C16H18N2O9 (P1): calculated and measured properties

Volume. Calculations give 8.83 Å³/atom with r2SCAN+rVV10. Experiment gives 9.63 Å³/atom (296 K, diffraction).